Y2Pd5PtSi [Cm] | DFT (PBEsol) | DOS within ~0.2 eV of EF 0.320 states/eV per atom
orthorhombic URe2 | HSE12s | DOS within ~0.4 eV of EF 0.847 states/eV per atom
Co4Ni3Ag [P2/m] | DFT (PBEsol) | formation energy from the elements 0.17 eV atom⁻¹
La2Ni2Au [Cmmm] | hybrid DFT (HSE06) | computed band gap 0.00 eV
CoPt2Ni3Si6 [P4mm], +1% uniaxial strain along [110] | DFT (r2SCAN) | a-axis lattice constant 3.261 Å | unit-cell parameter c 14.20 Å | ρ_calc 8.730 g/cm³ | nearest-neighbor distance averaged over all atoms 2.317 Å | distance from cobalt to the closest atom in its first coordination shell 2.218 Å | maximum distance from Co to its first-shell neighbors 2.458 Å
orthorhombic-I HfO2 [Pbca], +3% shear strain between [001] and [010] | DFT (r2SCAN) | electron effective mass 1.20 m0
Heusler TiCo2Sn [Fm-3m] | DFT (PBEsol) | formation energy from the elements -0.39 eV atom⁻¹; vs measured: formation enthalpy = -154 kJ/mol, or -0.398 eV/atom (powder, 298 K, high-temperature direct synthesis calorimetry)
Sr3CaO4 [Cmmm] | mTASK | hole effective mass (harmonic mean over directions) 1.011 m0
Hf3GeO8 [Cmmm] | DD-r2SCANH | computed smallest direct gap 3.387 eV
C2H6Zn [P21/c] | DD-RSH-CAM | computed smallest direct gap 7.387 eV
CoNiCu [P3m1], at 4 GPa | optB88-vdW | DOS within ~0.2 eV of EF 1.025 states/eV per atom | average electron speed at the Fermi level 3.074 10⁵ m/s | spin polarization near EF -66.18 % | largest local spin magnetic moment μ_spin 1.488 Bohr magnetons
NaCl-type SnSe | TM | energy difference ΔE with respect to the I4/mmm phase -40.24 meV/atom
C10H2F4O2S [P-1], at 2 GPa | PBEsol+D3(BJ) | computed smallest direct gap 2.930 eV
Pt2PdFe9 [P4/mmm] | DFT (r2SCAN) | magnetization M 2.26 μB per atom
SrCa3Po4 [Pm-3m], +1.5% biaxial strain in the (110) plane | HSEsol | threshold energy for strong absorption (10 per micrometer) 3.035 eV | reflectivity R(λ = 589 nm) 22.81 % | refractive index at 589 nm 2.828 | absorption index k at 589 nm 0.000 | refractive index at 193 nm 1.683 | absorption index k at 193 nm 2.429
HfIrNiSi2 [Cccm], on the lattice of HfCoNiSi2 | SCAN | DOS within ~0.2 eV of EF 0.333 states/eV per atom